At the r2SCAN+rVV10 level, Hg₃Tl₂S₄ (C2/c, #15) shows a V/N of 25.4 Å³/atom. When Hg3Tl2S4 (C2/c) is measured, the volume is 25.07 Å³/atom (293 K, diffraction).
According to r2SCAN meta-GGA, TlSbSe2 (P21/c) has a calculated minimum direct energy gap of 1.34 eV. As measured, TlSbSe2 (monoclinic, P21) has a band gap of 0.82 eV (single crystal).
According to r2SCAN+rVV10, NbAg₂RbS₄ (P1, #1) has a magnetization M of 0.00 μB per atom.
According to HSE06 hybrid DFT, Na₃CaS₂O₈F (Fmm2, #42) has a magnetization M of 0.00 μB per atom.